{"compound": "InAgTi2O6", "space_group": "I-42m", "method": "MS2", "remark": "doubtful: it includes the strain energy of another functional's geometry", "formation enthalpy [eV per atom]": -2.2}
{"compound": "HfTaMoSi6", "space_group": "P2", "method": "MACE-MPA-0 (machine-learned potential)", "remark": "without LO-TO splitting", "ω_max(Γ) [cm-1]": 374}
{"compound": "TaNbO5", "space_group": "Pm", "method": "LAK", "computed lowest direct bandgap [eV]": 2.982}
{"compound": "K3TaBi2O9", "space_group": "P4/mmm", "method": "r2SCAN meta-GGA", "volume per atom [A^3/atom]": 14}
{"compound": "MoSSe", "space_group": "P63mc", "method": "DFT (PBEsol)", "computed band gap [eV]": 0.6, "experimental value": "MoSSe (P3m1): band gap 1.96 eV (film, 1 layer, 13 K, scanning tunnelling spectroscopy)"}
{"compound": "Al2AsSb", "space_group": "R3m", "system": "+2% uniaxial strain along [11-20]", "method": "GW (G₀W₀@PBE)", "computed band gap [eV]": 1.1}
{"compound": "AlCu3", "space_group": "Pmm2", "system": "on the lattice of NiCu3", "method": "WC", "remark": "doubtful", "Fermi velocity averaged over the Fermi surface [10⁵ m/s]": 8.090}
{"compound": "Mg3Zn5O8", "space_group": "Cm", "system": "-1.5% biaxial strain in the (100) plane", "method": "DFT (PBEsol)", "average electron effective mass [mₑ]": 0.23}
{"compound": "GeS", "system": "sheet", "method": "DFT (PBEsol)", "average electron effective mass [mₑ]": 0.17}
{"compound": "cubic CaVO3", "system": "at 9 GPa", "method": "DFT (PBE)", "remark": "doubtful", "magnetic moment [Bohr magnetons per atom]": 0.1}
{"compound": "HfZrNiSi4", "space_group": "Cmcm", "method": "DFT (PBE)", "a [Å]": 3.687, "unit-cell edge length b [Å]": 32.52, "c [Å]": 3.673}
{"compound": "ZnSiN2", "space_group": "P-6m2", "system": "at 3 GPa", "method": "r²SCAN+rVV10", "volume per atom [A^3/atom]": 11}
{"compound": "NaCrNbO5", "space_group": "C2/c", "method": "r2SCAN meta-GGA", "magnetic moment [Bohr magnetons per atom]": 0.2}
{"compound": "AlBP2", "space_group": "Amm2", "method": "r²SCAN+rVV10", "computed lowest direct bandgap [eV]": 1.085}
{"compound": "Ca3Cu2O4Cl2", "space_group": "I4/mmm", "system": "+1% biaxial strain in the (001) plane", "method": "MACE-MPA-0 (machine-learned potential)", "E_strain [meV atom⁻¹]": 2.181, "mean in-plane stress (negative in compression) [GPa]": 2.305}
{"compound": "Na3BrI2", "space_group": "P-3m1", "system": "+1% biaxial strain in the (0001) plane", "method": "DFT (PBE)", "(0001) out-of-plane strain [%]": -0.865}